Simulation summary

| Formula | Space group | System | experimental value | Theory | Remark | Result |
|---|---|---|---|---|---|---|
| KInSe2 | C2/c | - | KInSe2 (C2/c): band gap = 2.71 eV (film, UV/visible spectroscopy) | HSE06+D3 | - | calculated band gap 2.54 eV |
| Ti26Ta3Nb3N32 | R3m | - | - | r2SCAN | - | bulk elastic modulus 302 GPa |
| quaternary Heusler MnFeCoSi | - | double counting: fixed, kelvin: 600 | - | r2SCAN+DMFT at 600 K with a fixed double counting, paramagnetic | - | calculated paramagnetic-phase band gap from dynamical mean-field theory 0.0 eV; largest persistent on-site moment along one axis in the paramagnetic DMFT solution 2.97 μ_B; maximum DMFT instantaneous local moment √⟨m_z²⟩ 3.24 μ_B |
| MnCo4Al5 | P4/m | - | - | r2SCAN | the magnetic order is undecided | largest site-resolved magnetic moment 3.22 μ_B; magnetization 0.14 T; spin polarization ratio at the Fermi energy (absolute value) 54 %; E(lowest non-FM order) − E(FM) 3 meV per magnetic atom |
| Zn3Ge7P6 | I-43m | - | - | r2SCAN | - | calculated band gap 0.50 eV |
| CdBeO2 | I-42d | - | - | HSE06 | - | calculated Eg^dir 3.00 eV |
| Sr7Cu16CdSi8Se32 | C2 | - | - | r2SCANh | - | ΔHf -0.84 eV atom⁻¹ |
| ScMn2N | P4/nmm | - | - | r2SCAN | - | net magnetic moment μ 0.01 μB/atom |
| Sr2HfGeO6(311) | Fm-3m | - | - | r2SCAN | - | surface formation energy 1.43 J/m² |
| Ag4Ru4O13 | R-3m | - | - | r2SCAN | - | G 74 GPa; E 188 GPa |
| BaYCuTe2Se | Cmcm | - | - | HSE06 | - | calculated band gap 1.27 eV |
| ScNiRh2B | P4/mmm | (101) surface, no spin | - | r2SCAN | - | surface formation energy 2.30 J/m² |
| Mg3Te2Se | Cc | - | - | HSEsol | - | calculated band gap 3.13 eV |
| LiMgInTeO6 | R3 | - | - | HSE06 | - | calculated Eg^dir 3.96 eV |
| CaN8 | Im-3m | - | - | r2SCAN | - | average volume per atom 19.1 A^3/atom |
| Hf2In(0001) | P6_3/mmc | - | - | r2SCAN | - | workfunction 4.23 eV |
| La8Ta7SiO31F | P1 | - | - | r2SCANh | - | density 7.54 g cm⁻³; E_hull (compound itself excluded from the hull) 38 meV atom⁻¹ |
| HgIn4As4Se(11-20) | R3m | - | - | r2SCAN+rVV10 | - | surface formation energy 0.61 J/m² |
| AcSi | Cmcm | - | - | r2SCAN+rVV10 | - | density 7.44 g cm⁻³; E_hull (compound itself excluded from the hull) -20 meV atom⁻¹; atomization energy per atom 5.00 eV atom⁻¹; total density of states (TDOS) at EF 0.71 per eV per atom |
| CsNi3In4 | R-3m | - | - | r2SCAN+rVV10 | - | density 6.91 g cm⁻³; E_hull (compound itself excluded from the hull) 28 meV atom⁻¹; atomization energy per atom 3.47 eV atom⁻¹; total density of states (TDOS) at EF 0.68 per eV per atom |
| NaLiCaBr4 | Pnma | - | - | r2SCAN | - | density 3.16 g cm⁻³; E_hull (compound itself excluded from the hull) 6 meV atom⁻¹; atomization energy per atom 3.44 eV atom⁻¹ |
| Mn3InB | Pm-3m | - | - | r2SCAN | - | net magnetic moment μ 2.01 μB/atom |
| Hf4TlC2Bi3 | Amm2 | - | - | r2SCAN | - | largest site-resolved magnetic moment 0.28 μ_B; magnetization 0.00 T; spin polarization ratio at the Fermi energy (absolute value) 0.00 % |
| ScNi4As2 | P4_2/mnm | pH: 7 | - | a Pourbaix diagram (r2SCAN, with tabulated energies of ions and oxides) | - | aqueous decomposition free energy ΔG_pbx at 0 V and pH 7 0.43 eV atom⁻¹; atomic fraction lost to dissolution or gas evolution at pH 7 and 0 V (excluding O and H) 0.00 %; volume of oxygen-bearing solid decomposition products relative to the original volume at 0 V and pH 7 0.3 |